First-principles data

Task: estimate the DFT-PBE result for Mg$_{2}$Zn$_{3}$O$_{5}$ (R3m).
Answer: mean atomic volume 12 Å³/atom

Q: What does PET-OMAD-S (machine-learned potential) give for Cd$_{3}$SeTe$_{2}$ (Cm) (ordered Cm structure with 44% unlike-atom pairs)?
A: The mean atomic volume is 32 Å³/atom.

Q: What does DFT-PBE give for WSiC$_{2}$ (P3m1)?
A: The mean atomic volume is 12 Å³/atom.

Task: estimate the EAM (force field) result for Fe6CoPt (P4/mmm) (+3% biaxial strain in the (001) plane).
Answer: mean atomic volume 12 Å³/atom

Task: estimate the DFT (LDA) result for PdNi$_{3}$Si$_{4}$ (Pm) (+1% (001) biaxial strain).
Answer: mean atomic volume 12 Å³/atom

Q: What does MACE-MPA-0 (machine-learned potential) give for Ta$_{4}$VN$_{5}$ (P-6m2) (-1.6% (0001) biaxial strain)?
A: The mean atomic volume is 10 Å³/atom.

Q: What does PET-OMat-S (machine-learned potential) give for Li$_{3}$LaBi$_{2}$ (P-3m1)?
A: The mean atomic volume is 25 Å³/atom.
In experiments on Li3LaBi2 (P-3m1), the volume is 24.06 Å³/atom (200 K, diffraction).

Task: estimate the rev-vdW-DF2 result for GeBi$_{4}$Te$_{7}$ (P-3m1).
Answer: mean atomic volume 33 Å³/atom

Q: What does DFT-PBEsol give for HfGe$_{4}$SiN$_{8}$ (R3m) (+1.6% (10-10) biaxial strain)?
A: The mean atomic volume is 10 Å³/atom.

Task: estimate the DFT-r2SCAN result for CePdGa$_{6}$ (P4/mmm) (-3% (100) biaxial strain).
Answer: mean atomic volume 18 Å³/atom

Task: estimate the DFT (LDA) result for bcc nickel.
Answer: mean atomic volume 10 Å³/atom
Experiment gives Ni (Fm-3m) a volume of 10.94 Å³/atom (diffraction).

Task: estimate the DFT (LDA) result for VCr$_{2}$Sn (Fm-3m) (remark: doubtful).
Answer: mean atomic volume 14 Å³/atom

Q: What does DFT-PBEsol give for Ta$_{3}$VN$_{4}$O$_{4}$ (Cm) (+1.5% strain applied along the [010] axis)?
A: The mean atomic volume is 13 Å³/atom.

Task: estimate the PET-OMat-S (machine-learned potential) result for TiNb2N3 (I4/mmm) (-1% uniaxial strain along [110]).
Answer: mean atomic volume 11 Å³/atom

Q: What does DFT-PBE give for Zn$_{2}$SSe (P-4m2) (+0.5% (001) biaxial strain)?
A: The mean atomic volume is 22 Å³/atom.

Task: estimate the GFN1-xTB (tight binding) result for Ga$_{4}$Al$_{4}$P$_{7}$As (P3m1) (-1% strain applied along the [0001] axis).
Answer: mean atomic volume 22 Å³/atom